vdW-DF-C09 run on monoclinic SiSeS (space group P2/m) finished: V/N = 20 Å³ per atom
r²SCAN run on WTi3Si4 (space group Pmm2) finished: V/N = 15 Å³ per atom
PBEsol+D3(BJ) run on cubic cesium sodium indium chloride Cs2NaInCl6 (space group Fm-3m) finished: V/N = 28 Å³ per atom
r²SCAN run on tetragonal Mg2SnGeAs4 (space group I-4) finished: V/N = 26 Å³ per atom
optB86b-vdW run on rhombohedral Zr2SbS (space group R3m) finished: V/N = 21 Å³ per atom
HSE06+D3(BJ) run on monoclinic AsS2 (space group C2) finished: V/N = 22 Å³ per atom
r²SCAN+SOC run on orthorhombic V-Ga compound VGa (space group Cmcm) finished: V/N = 14 Å³ per atom
GGA-PBEsol run on monoclinic AgInSeS (space group Pm) finished: V/N = 26 Å³ per atom
GGA-PBEsol run on orthorhombic Sc-Pt-Zn compound ScPtZn (space group Cmcm) finished: V/N = 17 Å³ per atom
mBEEF run on C15 TaV2 (space group Fd-3m), -1% strain applied along the [110] axis finished: V/N = 15 Å³ per atom [expt.: unstrained TaV2 (Fd-3m): volume 15.29 Å³/atom (diffraction)]
mBEEF run on SrPdF6 (space group Fm-3m) finished: V/N = 20 Å³ per atom
r²SCAN+D3(BJ) run on HfZrS4 (space group P-3m1), +1.5% biaxial strain in the (0001) plane finished: V/N = 23 Å³ per atom
revPBE0 run on Ga4BAs5 (space group I-4m2), +2% uniaxial strain along [100] finished: V/N = 21 Å³ per atom
sX-LDA run on trigonal HfSeTe (space group P3m1) finished: V/N = 26 Å³ per atom
r²SCAN run on tetragonal Be2SSe (space group P-4m2) finished: V/N = 16 Å³ per atom
HSE run on Y6NbS12 (space group R-3) finished: V/N = 23 Å³ per atom
GGA-PBEsol run on WMo4 (space group C2/m) finished: V/N = 15 Å³ per atom
HSE run on monoclinic In4NP2As (space group Cm) finished: V/N = 23 Å³ per atom
LDA run on hexagonal Ba-Au-Ga compound BaAu3Ga2 (space group P6/mmm) finished: V/N = 20 Å³ per atom
PET-OMAD-S+D3(BJ) (machine-learned potential) run on cubic gallium aluminum nitride GaAl3N4 (space group P-43m) finished: V/N = 11 Å³ per atom
r²SCAN run on tetragonal CsRb2TeF (space group P4/mmm) finished: V/N = 36 Å³ per atom
HSE run on tetragonal La-Sc-In compound LaSc2In (space group P4/mmm) finished: V/N = 27 Å³ per atom
r²SCAN+D3(BJ)-ATM run on K2MgSiS4 (space group I-42m) finished: V/N = 23 Å³ per atom
HSE12s run on trigonal Zr6C2B (space group P-31m) finished: V/N = 18 Å³ per atom
vdW-DF3-opt1 run on wurtzite BeTe (space group P63mc), -0.75% biaxial strain in the (11-20) plane finished: V/N = 22 Å³ per atom
r²SCAN+rVV10 run on tetragonal Sr2MnO2Cl2 (space group I4/mmm), -0.8% strain applied along the [001] axis finished: V/N = 18 Å³ per atom
GGA-PBEsol run on tetragonal Rh-Pd-Zn compound Rh2PdZn3 (space group P4/mmm), (100) plane strained biaxially by -0.5% finished: V/N = 13 Å³ per atom
r²SCAN run on Cd4S3Te (space group Cm) finished: V/N = 28 Å³ per atom
rVV10 run on tetragonal W-Cu compound W3Cu2 (space group I4/mmm) finished: V/N = 15 Å³ per atom
PET-OMat-S+D3(BJ) (machine-learned potential) run on PNO (space group P32) finished: V/N = 11 Å³ per atom
GGA-PBEsol run on tetragonal scandium yttrium nitride ScY4N5 (space group I4/m) finished: V/N = 14 Å³ per atom
HSE run on KLiS (space group P63/mmc) finished: V/N = 23 Å³ per atom